Calculations on PtNiS2 (Pmmm) (+3% biaxial strain in the (001) plane) with PBEsol+SOC (remark: doubtful) yield an electronic density of states near the Fermi level (within about 0.2 eV) of 0.173 states/eV per atom and a mean magnitude of the group velocity on the Fermi surface of 2.270 10⁵ m/s. With PBE, we obtain for tetragonal YPbPS (P4/mmm, no. 123) a lowest optical-branch frequency at the BZ center (negative for an imaginary mode) of 60.44 cm⁻¹. With PBE, we obtain for orthorhombic GeSi₂O₆ (C222, no. 21) (+1.6% uniaxial strain along [001]) (remark: doubtful: the differences between the cells may be largely numerical noise or rounding) an electron band mass of 0.54 m₀. Calculations on a two-dimensional (2D) nanosheet of InSe with PBEsol yield an EA of 4.37 eV. Measurements on BiFeO3 (R3c) find an ordered moment of 3.9 μB (for Fe, give or take 0.2, including the spin that spreads onto neighbouring oxygen, at 5 K, by inelastic neutron scattering, on a single crystal). With HSE06, we obtain for cubic BiFeO₃ (Pm3̄m, no. 221) a max. atomic spin moment ms of 3.979 Bohr magnetons. With PBE, we obtain for monoclinic Ag₂CO₃ (+4.5% biaxial strain in the (100) plane, other dimensions held) a computed minimum direct band gap of 1.321 eV. With r²SCAN+D3(BJ), we obtain for triclinic H₂SeO₃ (P1, no. 1) (at 2 GPa) a V/N of 9.8 Å3/atom. Calculations on rhombohedral ZrNbC₂ (R3̄m, no. 166) with LDA yield a V/N of 11.7 Å3/atom. Calculations on hexagonal Ag₄InGe (P6̄m2, no. 187) with PET-MAD-S 1.6 (machine-learned potential) yield a lowest optical-branch frequency at the BZ center (negative for an imaginary mode) of -42.05 cm⁻¹. Calculations on rhombohedral MnFeO₃ (R3c, no. 161) with PBEsol (remark: not the ground state) yield a V/N of 9.5 Å3/atom. With MACE-MPA-0 (machine-learned potential), we obtain for monoclinic Sn₂GeSiO₈ (C2, no. 5) a compression modulus of 17 GPa. Calculations on hexagonal ordered NbSe₀.₅S₀.₅ (P6̄m2, no. 187) with MACE-MPA-0 (machine-learned potential) yield a VRH shear modulus G of 84.73 GPa, an aggregate Young's modulus Y (VRH) of 220.5 GPa, an elastic modulus C11 of 257.7 GPa, an elastic modulus C12 of 126.6 GPa, an elastic modulus C13 of 148.7 GPa and an elastic modulus C33 of 316.3 GPa. Calculations on orthorhombic ordered Ta₀.₅Nb₀.₅P (Imm2, no. 44) (+4.5% shear strain between [010] and [001]) with LAK yield an elastic strain energy of 10.84 meV atom⁻¹ and a shear stress component of 4.955 GPa. With SCAN, we obtain for rhombohedral ordered CdS₀.₅Te₀.₅ (R3̄m, no. 166) an electronic density of states near the Fermi level (within about 0.2 eV) of 0.216 states/eV per atom and a mean magnitude of the group velocity on the Fermi surface of 5.230 10⁵ m/s. Calculations on tetragonal ordered Ga₀.₈Al₀.₂Sb (I4̄, no. 82) with r²SCAN+D3(BJ) yield a hole conductivity effective mass (directional harmonic mean) of 0.096 m₀. With PBE+D3(BJ), we obtain for hexagonal HfReS₂Se₂ (P6̄m2, no. 187) (on the lattice of MoReS2Se2) an electronic density of states near the Fermi level (within about 0.2 eV) of 0.650 states/eV per atom, a spin polarization near EF of 16.07 % and a max. atomic spin moment ms of 0.388 Bohr magnetons. Calculations on monoclinic Al₂B₃N₄P (Cm, no. 8) with PET-OMAD-S (machine-learned potential) yield a compression modulus of 219 GPa. With HSE06, we obtain for tetragonal Sr₃ZrIrO₇ (I4mm, no. 107) a computed bandgap of 0.00 eV. In experiments on unstrained H2NiO2 (beta, brucite type, P-3m1), the ordered moment is 2 μB (powder, for Ni, neutron diffraction). Calculations on theophrastite (H₂NiO₂) (+1.5% biaxial strain in the (0001) plane) with rev-vdW-DF2 yield a max. atomic spin moment ms of 1.589 Bohr magnetons, an elastic strain energy of 1.921 meV atom⁻¹ and an average in-plane stress (tensile positive) of 3.165 GPa. With HSEsol, we obtain for trigonal ordered Cd₀.₅Zn₀.₅S (P3m1, no. 156) (-3% biaxial strain in the (0001) plane) a computed bandgap of 2.09 eV. With PBEsol, we obtain for tetragonal InAl₂P₂As (I4̄m2, no. 119) (remark: doubtful) an electron band mass of 0.33 m₀. With PBE, we obtain for orthorhombic In₂GaN₃ (Cmc2₁, no. 36) (on the lattice of In2AlN3) a computed bandgap of 0.35 eV. With LDA, we obtain for monoclinic Na₄B₂O₅ (C2/c, no. 15) (+2% biaxial strain in the (100) plane, other dimensions held) a computed minimum direct band gap of 3.256 eV. Calculations on hexagonal CoZn (P6̄m2, no. 187) (+1.5% biaxial strain in the (0001) plane) with PBE yield an electronic density of states near the Fermi level (within about 0.2 eV) of 1.151 states/eV per atom, a mean magnitude of the group velocity on the Fermi surface of 2.537 10⁵ m/s, a spin polarization near EF of -68.09 %, a max. atomic spin moment ms of 1.436 Bohr magnetons, an elastic strain energy of 4.730 meV atom⁻¹ and an average in-plane stress (tensile positive) of 3.900 GPa. Experiment gives HfSe2 (P-3m1) a band gap of 1.1 eV. With revTPSS, we obtain for CdI2-type HfSe₂ a computed bandgap of 0.28 eV. When unstrained Fe5Si3 (D8_8 (Mn5Si3 type), P63/mcm) is measured, the saturation moment per atom is 0.606 μB (0 K). Calculations on η-Fe₅Si₃ (-3.6% biaxial strain in the (0001) plane, other dimensions held) with LDA yield a net magnetic moment μ of 0.83 μ_B/atom. With PBE, we obtain for tetragonal RuNi (P4/mmm, no. 123) (on the lattice of RuIr) a lowest optical-branch frequency at the BZ center (negative for an imaginary mode) of 122.8 cm⁻¹. Calculations on tetragonal ordered Hf₀.₂₅Zr₀.₇₅O₂ (P4̄m2, no. 115) with PBE (remark: doubtful: it includes the strain energy of another functional's geometry) yield an E_f of -3.41 eV/atom. With GFN1-xTB (tight binding), we obtain for monoclinic ordered Sn₀.₁₂₅Ge₀.₈₇₅ (Cm, no. 8) (at 2 GPa) a V/N of 24.5 Å3/atom. Calculations on tetragonal Ba₃Sn₂Te₇ (I4/mmm, no. 139) with PBEsol yield an electronic density of states near the Fermi level (within about 0.4 eV) of 0.354 states/eV per atom. Experiment gives CdZn3O4 (alloy, P63mc) a band gap of 2.46 eV (film, near-band-edge luminescence). Calculations on CdZn3O4 (P1) (P1 order with 42% unlike pairs) with HSE06@PBE yield a computed bandgap of 1.95 eV. With PBEsol, we obtain for orthorhombic K₂CuAs (Cmcm, no. 63) (at 4.5 GPa) an electron band mass of 0.33 m₀.